Q: What does PBE+D3(BJ) give for Mo3ReS8 (space group P-6m2)?
A: The cell parameter a is 3.146 Å, the lattice parameter c is 23.97 Å, the calculated density is 5.905 g/cm³ and the average nearest-neighbor distance is 2.398 Å.

Q: What does PBEsol give for tetragonal ZrSiS (space group P4/nmm) (ε_biax = +1.2% in the (001) plane)?
A: The cell parameter a is 3.565 Å, the lattice parameter c is 7.944 Å, the calculated density is 4.979 g/cm³, the average nearest-neighbor distance is 2.613 Å, the shortest Si–neighbor distance in the first coordination shell is 2.521 Å and the first-shell Si bond distance (max.) is 2.804 Å.
Experimentally, unstrained ZrSiS (tetragonal, P4/nmm) has a = 3.544 Å and a density of 4.96 g/cm³ (calculated from X-ray cell).

Task: estimate the PBE result for trigonal Ta5FeB4 (space group P-3m1).
Answer: cell parameter a 3.195 Å and lattice parameter c 29.52 Å

Q: What does PBEsol give for orthorhombic tridymite (SiO2) (space group C2221) (ε_biax = +0.75% in the (001) plane)?
A: The cell parameter a is 5.036 Å, the b is 8.942 Å, the lattice parameter c is 8.320 Å, the calculated density is 2.130 g/cm³, the average nearest-neighbor distance is 1.615 Å and the shortest Si–neighbor distance in the first coordination shell is 1.610 Å.
In the lab, SiO2 (C2221) shows a = 5.034, b = 8.755, c = 8.212 Å (diffraction, on the paper's own axes). In the lab, unstrained SiO2 (α-tridymite, C2221) shows a density of 2.26 g/cm³ (natural mineral).

Task: estimate the PBE result for orthorhombic FeCu5Ga3Sn (space group Cmcm).
Answer: cell parameter a 4.318 Å, b 12.41 Å and lattice parameter c 11.19 Å

Q: What does PBE give for trigonal MgZnO2 (space group P3m1)?
A: The cell parameter a is 3.297 Å, the lattice parameter c is 10.43 Å, the calculated density is 4.116 g/cm³, the average nearest-neighbor distance is 1.996 Å, the shortest Zn–neighbor distance in the first coordination shell is 2.000 Å and the first-shell Zn bond distance (max.) is 2.016 Å.

Q: What does LDA give for cubic Ba2SbTaO6 (space group Fm-3m)?
A: The cell parameter a is 8.404 Å, the calculated density is 7.535 g/cm³, the average nearest-neighbor distance is 2.196 Å, the shortest Ta–neighbor distance in the first coordination shell is 1.968 Å and the first-shell Ta bond distance (max.) is 1.968 Å.

Task: estimate the r2SCAN result for rhombohedral YScO3 (space group R-3c) (1.5 GPa).
Answer: cell parameter a 5.635 Å, lattice parameter c 13.54 Å, calculated density 4.866 g/cm³, average nearest-neighbor distance 2.100 Å, shortest O–neighbor distance in the first coordination shell 2.080 Å and first-shell O bond distance (max.) 2.180 Å
When YScO3 (perovskite, Pnma) at ambient pressure is measured, the density is 4.931 g/cm³ (from unit-cell volume).

Task: estimate the PBE+U result for monoclinic Gd2Re2O7Br2 (space group C2/m).
Answer: cell parameter a 16.09 Å, b 3.859 Å, lattice parameter c 6.710 Å and conventional unit-cell parameter β 114.2 degrees

Q: What does PBEsol give for tetragonal SnGeO4 (space group P-421m)?
A: The cell parameter a is 4.599 Å, the lattice parameter c is 6.117 Å, the calculated density is 6.556 g/cm³, the average nearest-neighbor distance is 1.927 Å, the shortest Ge–neighbor distance in the first coordination shell is 1.903 Å and the first-shell Ge bond distance (max.) is 1.949 Å.

Task: estimate the PBE result for an ultrathin sheet of HfSn2SSe5 (uniaxial strain εxx = +0.5%, x ∥ shortest lattice vector).
Answer: cell parameter a 3.826 Å, b 19.90 Å, average nearest-neighbor distance 2.679 Å, thickness excluding van der Waals radii 3.219 Å, shortest Sn–neighbor distance in the first coordination shell 2.621 Å and first-shell Sn bond distance (max.) 2.781 Å

Q: What does PBEsol give for tetragonal Fe2Co3Ni3 (space group P4mm) (ε_biax = +1.5% in the (001) plane)?
A: The cell parameter a is 3.539 Å, the lattice parameter c is 6.834 Å, the calculated density is 9.012 g/cm³, the average nearest-neighbor distance is 2.450 Å, the shortest Ni–neighbor distance in the first coordination shell is 2.457 Å and the first-shell Ni bond distance (max.) is 2.503 Å.